DFT results

PBE+D3 predicts that Mg3P2 (space group P-3m1) has a mean high-frequency relative permittivity of 9.165 and a static refractive index n(0) averaged over directions of 3.027. PBE+D3(BJ) predicts that α-ZrNI (remark: doubtful) has a mean high-frequency relative permittivity of 6.687 and a static refractive index n(0) averaged over directions of 2.586. DFT (r2SCAN) predicts that Ga6PN5 (space group P31m) (+0.5% biaxial strain in the (0001) plane) has a mean high-frequency relative permittivity of 6.428. In the lab, GeO2 (P42/mnm) shows an electronic permittivity of 4.1 (in the basal plane). In the lab, GeO2 (amorphous) shows a refractive index of 1.603 (at 656 nm). DFT-LDA predicts that α-PbO2-type GeO2 has a mean high-frequency relative permittivity of 4.594 and a static refractive index n(0) averaged over directions of 2.143. As measured, Ga0.5Al0.5N (alloy, P63mc) has an electronic permittivity of 4.4 (film, in the basal plane, infrared ellipsometry). BLYP predicts that ordered Ga0.5Al0.5N (space group P3m1) (-2.4% biaxial strain in the (11-20) plane) has a mean high-frequency relative permittivity of 4.901 and a static refractive index n(0) averaged over directions of 2.214. Measurements on SrTiO3 (Pm-3m) find an electronic permittivity of 5.2 (perovskite). DFT-LDA predicts that cubic SrTiO3 (space group Pm-3m) has a mean high-frequency relative permittivity of 6.287. PBE+D3 predicts that antifluorite K2Te has a mean high-frequency relative permittivity of 3.478, a static refractive index n(0) averaged over directions of 1.865 and a refractive index difference ne − no of 0.000. Measurements on unstrained BeTe (zinc blende, F-43m) find an electronic permittivity of 7 (298 K, infrared reflection). DFT (PBE) predicts that wurtzite BeTe (space group P63mc) (-2.25% biaxial strain in the (0001) plane) has a mean high-frequency relative permittivity of 7.622. DFT (PBE) gives zinc-blende SiGe (space group F-43m) (+1.8% shear strain between [110] and [001]) (remark: doubtful) a mean high-frequency relative permittivity of 15.77. DFT (PBE) predicts that BaCd2P2 (space group P-3m1) (+1.6% biaxial strain in the (0001) plane, other dimensions held) (remark: doubtful) has a mean high-frequency relative permittivity of 13.50 and a static refractive index n(0) averaged over directions of 3.674. DFT (PBE) gives TiSiO4 (space group Cmmm) (on the lattice of GeSiO4) (remark: doubtful) a mean high-frequency relative permittivity of 5.618 and a static refractive index n(0) averaged over directions of 2.370. DFT (PBE) predicts that MgCdSSe (space group P3m1) (+2.4% biaxial strain in the (10-10) plane) (remark: doubtful) has a mean high-frequency relative permittivity of 5.501 and a static refractive index n(0) averaged over directions of 2.345. Experimentally, Si3N4 (amorphous) has an electronic permittivity of 4.2. PBE+D3(BJ) predicts that willemite-II Si3N4 has a mean high-frequency relative permittivity of 4.665. In the lab, LiCl (Fm-3m) shows an electronic permittivity of 2.79 and a refractive index of 1.662 (at 589.3 nm, immersion method). DFT (PBEsol) gives rock-salt LiCl a mean high-frequency relative permittivity of 3.069, a static refractive index n(0) averaged over directions of 1.752 and a refractive index difference ne − no of 0.000. PBE+D3(BJ) predicts that WMoSe4 (space group P-6m2) (+0.75% biaxial strain in the (0001) plane) (remark: doubtful) has a mean high-frequency relative permittivity of 13.79 and a static refractive index n(0) averaged over directions of 3.713. DFT (PBE) gives AlBNP (space group P3m1) (remark: doubtful) a mean high-frequency relative permittivity of 7.316 and a static refractive index n(0) averaged over directions of 2.705.